First-principles data

Q: What does DFT (r2SCAN) give for Nb6TlSe8 (P-3, trigonal)?
A: The Drude plasma frequency calculated with r2SCAN is 2.22 eV, the electrical resistivity of a square nanowire 8 nm wide at 300 K (r2SCAN) is 95.2 μΩ-cm, the phonon contribution to the resistivity at 77 K (Ziman formula, r2SCAN meta-GGA) is 56.82 μΩ-cm, the Drude transport lifetime τtr at T = 300 K is 3.7 fs, the temperature coefficient of resistivity (TCR) due to electron-phonon scattering at 300 K, calculated with r2SCAN is 0.345 % per K and the ρ_max/ρ_min over crystal directions in r2SCAN is 63.97.

Task: estimate the DFT (r2SCAN) result for FePt5Ga2 (Cmmm).
Answer: formation energy from the elements -0.50 eV/atom

Task: estimate the DFT (r2SCAN) result for FeCoB2 (Pmc21).
Answer: density 7.27 g/cm^3, formation energy with respect to competing phases 41 meV/atom and density of states at the Fermi level 0.32 per eV per atom

Q: What does DFT-PBEsol give for Mg2BaP2 (P-3m1, trigonal) (temperature: 300)?
A: The largest principal value of the PBEsol BTE lattice thermal conductivity tensor at 300 K is 6.22 W m-1 K-1, the PBEsol-BTE mean phonon thermal conductivity at 300 K neglecting phonon-isotope scattering is 5.85 W m-1 K-1, the four-phonon scattering fraction for heat-carrying phonons at 300 K (BTE, PBEsol) is 4.0 %, the MFP above which phonons contribute half of κL at 300 K from the Boltzmann transport equation with PBEsol is 50.8 nm, the κL along a at 300 K (PBEsol, phonon BTE) is 6.22 W m-1 K-1 and the PBEsol phonon thermal conductivity in the b direction at 300 K from Boltzmann transport theory is 6.22 W m-1 K-1.

Q: What does r2SCAN+rVV10 give for the (111) facet of Fe5B2 (C2/c, monoclinic)?
A: The surface energy γ is 2.93 J/m^2.

Q: What does r2SCAN+rVV10 give for Nb3AsTe3 (P63/m, hexagonal)?
A: The bulk elastic modulus is 76 GPa.

Q: What does DFT (r2SCAN) give for CaTlCsO3 (Cmcm, orthorhombic)?
A: The volume is 18.6 Å³/atom.

Q: What does Boltzmann equation in the hybrid HSE06 give for GaPtNaO4 (Imma, orthorhombic) (temperature: 300)?
A: The κl,avg (HSE06, T = 300 K) is 24.1 W m-1 K-1, the LTC in the most thermally resistive direction at 300 K from the phonon Boltzmann equation at the HSE06 level is 18.80 W m-1 K-1, the ratio of largest to smallest principal lattice thermal conductivity at 300 K from the phonon Boltzmann equation at the HSE06 level is 1.80, the HSE06-BTE average phonon linewidth normalized by frequency at 300 K is 0.92 % and the proportion of lattice thermal conductivity due to interband phonon tunnelling at 300 K (Boltzmann transport, HSE06) is 1.22 %.

Q: What does HSE06, on the structure from r2SCAN+U give for V4MnCoO12 (C2, monoclinic)?
A: The ε∞ is 4.11.

Task: estimate the r2SCAN+rVV10 result for Sc2YTe4 (C2/m, monoclinic).
Answer: hyperbolic bandwidth 0.00 eV, chroma C* 5, CIELAB lightness 63, CIE a* -5, CIE b* 0.0 and lowest plasma energy ħω_p over all polarisations 1.10 eV

Task: estimate the Meep, on r2SCAN result for Mn5V3Ti4 (Amm2, orthorhombic).
Answer: extinction ratio of the wire grid at 193 nm 10.7 dB and transmission of the wire grid at 193 nm 28 %

Q: What does DFT (r2SCAN) give for Pb3GeO5 (P21, monoclinic)?
A: The κL along a at 300 K (BTE, r2SCAN) is 0.82 W m-1 K-1, the κL along b at 300 K (r2SCAN, phonon BTE) is 0.81 W m-1 K-1, the c-axis phonon thermal conductivity κph at T = 300 K (Boltzmann transport equation, r²SCAN meta-GGA) is 0.99 W m-1 K-1, the phonon MFP at 50% of cumulative κL at 300 K from the Boltzmann transport equation with r2SCAN is 11.3 nm, the isotopically pure average lattice thermal conductivity at 300 K (r2SCAN, BTE) is 0.88 W m-1 K-1 and the 4-phonon to total scattering rate ratio for heat-carrying modes (phonon BTE, r2SCAN, 300 K) is 19.2 %.

Q: What does DFT (r2SCAN) give for Hg3Li (P63/mmc, hexagonal)?
A: The formation energy from the elements is -0.20 eV/atom.
As measured, Hg3Li (P63/mmc) has a formation enthalpy of -110 kJ/mol (give or take 0.022, at 291 K).

Task: estimate the hybrid DFT (HSE06) result for RuMgLaSrO6 (Pc, monoclinic).
Answer: phonon mean free path at which the normalized cumulative κL reaches 0.5 (BTE with HSE06, T = 300 K) 51.3 nm and relative contribution of four-phonon processes to the scattering of heat-carrying modes at 300 K, from the Boltzmann transport equation with HSE06 6.2 %

Task: estimate the DFT (r2SCAN) result for the (001) facet of Nb2Ti2SrO6 (P4/mmm, tetragonal).
Answer: vacuum work function 2.28 eV

Task: estimate the DFT (r2SCAN) result for InTi4S8 (F-43m).
Answer: G 32 GPa and Young's modulus of elasticity 83 GPa

Task: estimate the hybrid DFT (HSE06) result for CdLuCsTe3 (Cmcm, orthorhombic).
Answer: static dielectric constant 12.4

Q: What does r2SCAN+U give for Mg2Co3O8 (P-1)?
A: The formation energy from the elements is -1.58 eV/atom.

Task: estimate the DFT (r2SCAN) result for the (001) facet of Zr2Hf2C3 (C2/c, monoclinic).
Answer: vacuum work function 3.41 eV

Q: What does OFR2 give for ThMn2Co3 (P6/mmm)?
A: The magnetization M is 1.33 Bohr magnetons per atom.

Q: What does hybrid DFT (HSE06) give for WTiCaBa3O9 (P63mc, hexagonal)?
A: The calculated Eg is 4.52 eV.

Q: What does hybrid DFT (HSE06) give for Cu2InAlS4 (I-4)?
A: The volume is 20.1 Å³/atom.

Task: estimate the r2SCAN+rVV10 result for the (001) facet of CrSF (Pmmn, orthorhombic).
Answer: valence band maximum below the vacuum level 6.82 eV

Q: What does r2SCAN, for the best-conducting or the mean polarisation give for VGe2 (P6222, hexagonal) (remark: above a zero of ε1 at 0.56 eV that is too damped to count)?
A: The lowest plasmon resonance energy (max-conductivity or avg. polarization) is 19.40 eV.

Task: estimate the DFT (r2SCAN) result for the (100) facet of IrMg6 (Cmcm, orthorhombic).
Answer: surface energy γ 0.85 J/m^2

Q: What does DFT (r2SCAN) give for MoNb2B2 (P4/mbm, tetragonal)?
A: The bulk elastic modulus is 274 GPa.

Task: estimate the DFT (r2SCAN) result for ZnCa2O3 (Cmc21, orthorhombic).
Answer: volume 14.7 Å³/atom

Task: estimate the hybrid DFT (HSE06) result for VMn2O5 (C2/m, monoclinic) (temperature: 300).
Answer: relative contribution of four-phonon processes to the scattering of heat-carrying modes at 300 K, from the Boltzmann transport equation with HSE06 19.7 % and phonon mean free path at which the normalized cumulative κL reaches 0.5 (BTE with HSE06, T = 300 K) 11.4 nm

Task: estimate the DFT (r2SCAN) result for GaCa2N (Cmcm, orthorhombic).
Answer: volume 20.3 Å³/atom

Task: estimate the DFT-PBEsol result for AlGa2AsTe3 (Cm, monoclinic) (carriers: holes, per-atom: 0.1).
Answer: superconducting Tc at 0.1 holes/atom 5.0 K, anisotropic Tc at a doping of 0.1 holes per atom 5.6 K, EPC constant λ for p-type doping of 0.1 holes/atom 0.95 and ω_log at 0.1 holes/atom 7.0 meV

Q: What does DFT (r2SCAN) give for MoSc3N4 (P-1, triclinic)?
A: The magnetization M is 0.00 Bohr magnetons per atom.

Q: What does DFT (r2SCAN) give for Sc4SiS2 (Cmcm)?
A: The magnetization M is 0.00 Bohr magnetons per atom.